DFT results

At the DFT (PBEsol) level, alpha2-Ti₃Ga shows an energy of formation of -0.35 eV per atom.
According to r²SCAN+rVV10, a (010)-oriented surface of orthorhombic Ti₂ZnN (Cmcm, No. 63) has a surface energy of 2.00 J/m².
At the DFT (r2SCAN) level, rhombohedral TbNi₆Ge₄ (R-3m, No. 166) (remark: 4f moments left out; the magnetic order is undecided) shows a largest atomic moment of 0.17 μB, a magnetisation of 0.09 T, a size of the spin polarisation at Fermi level of 7 % and a lead of parallel spins over the best other order of 2 meV per magnetic atom.
According to hybrid DFT (HSE06), hexagonal BaZn(BO₃)F (P-6, No. 174) has a calculated least direct gap of 6.10 eV.
At the DFT (r2SCAN) level, NaGa4 (I4/mmm) shows an energy of formation of -0.18 eV per atom.
According to DFT (r2SCAN), orthorhombic BaMg₂O₃ (Cmc2₁, No. 36) has a density of 4.29 g/cm³ and a cohesive energy of 5.14 eV/atom.
At the G₀W₀@r²SCAN (with r²SCAN's spin-orbit coupling added) level, hexagonal BaSb₂O(BO₃)₂ (P6₃/m, No. 176) shows a calculated least direct gap by G0W0 with spin-orbit coupling of 4.05 eV and a calculated excess of the least direct gap over the band gap by G0W0 with spin-orbit coupling of 0.14 eV.
At the DFT (r2SCAN) level, tetragonal Pt₂AgGa (P4/mmm, No. 123) shows a shear modulus of 57 GPa and a Young's modulus of 155 GPa.
At the DFT (r2SCAN) level, cubic Tb₇Se₈ (Fm-3m, No. 225) shows a density of 7.62 g/cm³, an energy above competing phases of -1 meV/atom and a states at Fermi level of 0.34 per eV per atom.
At the r²SCAN+rVV10 level, Mg2CdSe3 (Cc) shows a density of 4.12 g/cm³, an energy above competing phases of 14 meV/atom and a cohesive energy of 3.38 eV/atom.
At the r²SCAN+rVV10 level, monoclinic K₅Bi₂As₂ (C2/m, No. 12) shows a shear modulus of 10 GPa and a Young's modulus of 25 GPa.
According to hybrid DFT (HSE06), cubic La₂Pd₂O₇ (Fd-3m, No. 227) has a calculated least direct gap of 2.53 eV and a calculated band gap with spin-orbit coupling of 2.03 eV.
According to DFT (r2SCAN), monoclinic Hf₃C₂O (C2/m, No. 12) has a net moment of 0.00 μB per atom.
At the DFT (r2SCAN) level, tetragonal Rh₄ZnSi₂ (I4/mmm, No. 139) shows a phonon-limited resistivity at 300 K along the best direction in r2SCAN of 11.32 μΩ cm, a ratio of the highest to the lowest resistivity by direction in r2SCAN of 2.84, a phonon-limited resistivity at 77 K by Ziman's formula in r2SCAN of 2.08 μΩ cm, a rise of the phonon-limited resistivity with temperature at 300 K in r2SCAN of 0.371 % per K, a Drude lifetime of the electrons at 300 K of 16.1 fs and a plasma energy in r2SCAN of 4.59 eV.
According to AMSET without the carriers' screening of phonons (r²SCAN's bands fitted to HSE06's, with spin-orbit coupling), hexagonal antiperovskite Ba₃BiN has a mobility of holes at 600 K by AMSET of 28 cm²/(V s), a peak power factor with holes at 600 K by AMSET of 4.5 μW/(cm K²), a Seebeck coefficient with 10¹⁹ holes per cm³ at 600 K by AMSET of 272 μV/K, a peak figure of merit with holes at 600 K for an assumed lattice of 0.22, a mobility of holes at 600 K by AMSET along the second-best axis of 32 cm²/(V s) and a rate at which polar phonons scatter holes in the pure crystal at 600 K of 184.1 per ps.
According to AMSET without the carriers' screening of phonons (r²SCAN's bands fitted to HSE06's, with spin-orbit coupling), CuGa2AsTe2 (I-4m2) has a share of polar phonons in the pure crystal's scattering of electrons at 300 K of 91 %, a ratio of the best axis's peak power factor with electrons at 300 K by AMSET to the worst axis's at that doping of 1.3, a peak power factor with electrons at 300 K by AMSET along the best axis of 21.6 μW/(cm K²), a conductivity with 10¹⁹ electrons per cm³ at 300 K by AMSET of 1245 S/cm and a mobility with 10¹⁹ electrons per cm³ at 300 K by AMSET of 777 cm²/(V s).
According to DFT (r2SCAN), AgCuAl2Se4 (I-4) has a density of 4.87 g/cm³, an energy above competing phases of 11 meV/atom and a cohesive energy of 3.74 eV/atom.
According to DFT (r2SCAN), orthorhombic Ho₃O₄I (Cmcm, No. 63) has an energy of formation of -3.57 eV per atom.
At the Boltzmann equation in r²SCAN level, trigonal ordered Ge₀.₇₅Si₀.₂₅O₂ (P3₂21, No. 154) shows a share of the lattice thermal conductivity that is tunnelling between modes at 300 K by the Boltzmann equation in r2SCAN of 10.00 %, a ratio of the best direction's lattice thermal conductivity to the worst's at 300 K by the Boltzmann equation in r2SCAN of 2.40, a lattice thermal conductivity in its worst direction at 300 K by the Boltzmann equation in r2SCAN of 3.62 W/(m K), a mean width of the phonons, as a share of their frequency, in r2SCAN at 300 K of 1.6 % and a mean lattice thermal conductivity in r2SCAN at 300 K of 5.31 W/(m K).
According to DD-r²SCANH with spin-orbit coupling, tetragonal ordered Mg₀.₅Cd₀.₅SiP₂ (I-4, No. 82) has a calculated band gap of 2.26 eV.
According to DFT (r2SCAN), monoclinic Cd₃Te₂S (Cc, No. 9) (temperature: 300) has a lattice thermal conductivity in its best direction at 300 K by the Boltzmann equation in r2SCAN of 3.90 W/(m K), a mean lattice thermal conductivity with one isotope of each element at 300 K by the Boltzmann equation in r2SCAN of 3.61 W/(m K), a share of the heat-carrying phonons' scattering that is by four-phonon collisions at 300 K by the Boltzmann equation in r2SCAN of 20.7 %, a free path beyond which half of the heat is carried at 300 K by the Boltzmann equation in r2SCAN of 172.5 nm, a lattice thermal conductivity along a at 300 K by the Boltzmann equation in r2SCAN of 3.66 W/(m K) and a lattice thermal conductivity along b at 300 K by the Boltzmann equation in r2SCAN of 3.33 W/(m K).
According to G₀W₀@r²SCAN (with r²SCAN's spin-orbit coupling added), langasite-type Ca₃Al₃NbSi₂O₁₄ has a calculated least direct gap by G0W0 with spin-orbit coupling of 6.77 eV and a calculated excess of the least direct gap over the band gap by G0W0 with spin-orbit coupling of 0.00 eV.
At the DFT (r2SCAN) level, a (112)-oriented surface of orthorhombic Rh₂ZrSi (Cmcm, No. 63) shows a work function of 4.51 eV.
According to DFT (r2SCAN), cubic perovskite SrCoO3 (Pm-3m) has a largest atomic moment of 2.28 μB, a magnetisation of 0.64 T, a size of the spin polarisation at Fermi level of 62 % and a lead of parallel spins over the best other order of 35 meV per magnetic atom. Experiment gives it an ordered moment of 2.1 μB (cubic perovskite, polycrystal, for Co, electrochemical synthesis) and a net moment of 0.5 μB/atom (on a bulk sample).
According to Boltzmann transport at a constant relaxation time (r²SCAN's bands fitted to HSE06's, with spin-orbit coupling), monoclinic In₆Se₇ (P2₁/m, No. 11) (temperature: 600, bands: hse06, doping: 19) has a Seebeck coefficient with 10¹⁹ electrons per cm³ at 600 K from the bands alone of -265 μV/K, a conductivity mass with 10¹⁹ electrons per cm³ at 600 K of 0.34 mₑ, a complexity factor with 10¹⁹ electrons per cm³ at 600 K of 1.3, a peak power factor with electrons at 600 K for 10 fs of 16.9 μW/(cm K²), a peak power factor with electrons at 600 K for 10 fs along the best axis of 22.1 μW/(cm K²) and a ratio of the best axis's peak power factor with electrons at 600 K to the worst axis's at that doping of 2.1.
According to r²SCAN+rVV10, harmonic, tetragonal Sc₅SiTe₄ (I4/m, No. 87) has a lowest phonon among the waves that double the cell (negative if imaginary) by r2SCAN of 51 cm⁻¹, a highest phonon at Γ without the LO shift by r2SCAN of 380 cm⁻¹, a lowest optical phonon at Γ (negative if imaginary) by r2SCAN of 70 cm⁻¹, a mean phonon frequency by r2SCAN of 162 cm⁻¹, a zero-point energy by r2SCAN of 30.0 meV per atom and a ratio of the lowest phonon gap's upper edge to its lower (1 if there is no gap) by r2SCAN of 1.16.
At the r²SCAN, for the best-conducting or the mean polarisation level, WC-type VN (remark: above a zero of ε1 at 0.24 eV that is too damped to count) shows an energy of the lowest plasmon for the best-conducting or the mean polarisation of 14.17 eV.
According to HSE06+D3, Al2BiP (I-42d) has a net moment of 0.00 μB per atom.
At the the Boltzmann equation for a metal (r²SCAN, scaled by Ziman's formula, with PBEsol's spin-orbit correction) level, cubic LiMgPdSn (F-43m, No. 216) shows a phonon-limited resistivity at 77 K by Ziman's formula in r2SCAN, with any correction for spin-orbit coupling of 1.51 μΩ cm.
According to hybrid DFT (HSE06), Na3HfNbSi3O12 (Cc) has a volume of 13.1 Å³ per atom.
According to DFT (r2SCAN), tetragonal Sc₄HfN₄ (I4/m, No. 87) has an energy of formation of -1.90 eV per atom.
At the r²SCAN+rVV10 level, trigonal BiIn₂Te₃ (P-3m1, No. 164) shows a plasma frequency along a of 4.08 eV, a plasma frequency along b of 4.08 eV, a plasma frequency along c of 4.20 eV and a highest plasma frequency of any direction of 4.20 eV.